Task: estimate the PBEsol result for the (100) surface of SrNiGe2 in Cmmm (4.1 Å film) (remark: doubtful: the cells may differ in a second way, such as a distortion that only some of them made, so their differences needn't come from the stated change).
Answer: surface energy γ 0.99 J/m^2

Task: estimate the PBEsol result for a neutral Sc antisite on the Sn site (Sc_Sn) (7-fold site) in Sc2Ir3Sn2 in R3m (supercell of 28 atoms).
Answer: N(E) within ~0.4 eV of E_F 0.450 states/eV per atom

Q: What does HSE06 give for KNaTa2O6 in Amm2?
A: The computed maximum gap around the Fermi energy is 3.641 eV and the computed energy separation between the highest filled and lowest empty states is 3.641 eV.

Task: estimate the r²SCAN result for Pt substituting for Rh (Pt_Rh) in ScRhSi3 in Cmmm (x_Pt = 25%).
Answer: unit-cell parameter a 3.954 angstrom, b-axis lattice constant 21.44 angstrom, unit cell dimension c 3.917 angstrom, mean distance between the dopant and its 5 nearest neighbours 2.367 angstrom and lattice volume change on a per-atom basis 0.550 %

Task: estimate the PBE0 result for N substituting for O (N_O) (site 4 of 4) in GdInO3 (gadolinium indate) in P63cm (site fraction 1/18) (remark: doubtful).
Answer: computed maximum gap around the Fermi energy 3.205 eV

In the lab, bulk NbRu3 (phase not stated) shows a band gap of 0 eV (a metal, no gap).
Task: estimate the HSE06 result for NbRu3(0001) in P63/mmc (thickness t = 6.5 Å).
Answer: computed bandgap 0.00 eV

When undoped HfS3 (ZrSe3 type, P21/m) is measured, the optical gap is 2.8 eV (optical absorption).
Task: estimate the r2SCAN+SOC result for Zn substituting for S (Zn_S) (site 2 of 3) in HfS3 (hafnium trisulfide) in P21/m (site fraction 1/24) (remark: doubtful).
Answer: computed maximum gap around the Fermi energy 0.567 eV

Experiment gives undoped Sr2TiO4 (I4/mmm) a band gap of 3.52 eV (powder, 295 K, diffuse reflectance).
Task: estimate the DD-RSH-CAM result for Mn substituting for Ti (Mn_Ti) in Ruddlesden-Popper strontium orthotitanate in I4/mmm (site fraction 1/5).
Answer: computed maximum gap around the Fermi energy 4.927 eV, computed energy separation between the highest filled and lowest empty states 4.927 eV and total magnetization of the cell 3 Bohr magnetons

Task: estimate the r2SCAN+SOC result for Ag substituting for Cu (Ag_Cu) in CuO (cupric oxide) in P42/mmc (site fraction 1/16) (remark: doubtful: it includes the strain energy of another functional's geometry).
Answer: substitution energy 1.07 eV

Q: What does PBEsol give for Rh3CoGa4(110) in P4/mmm (thickness t = 8.4 Å)?
A: The vacuum work function is 4.98 eV.

Task: estimate the PBEsol result for Ba2Ag in P-3m1.
Answer: mean atomic volume 48.7 A^3/atom

Task: estimate the r2SCAN+rVV10 result for a (010)-oriented surface of GeO2 (germanium dioxide) in Pna21 (thickness t = 14.3 Å).
Answer: EA 5.31 eV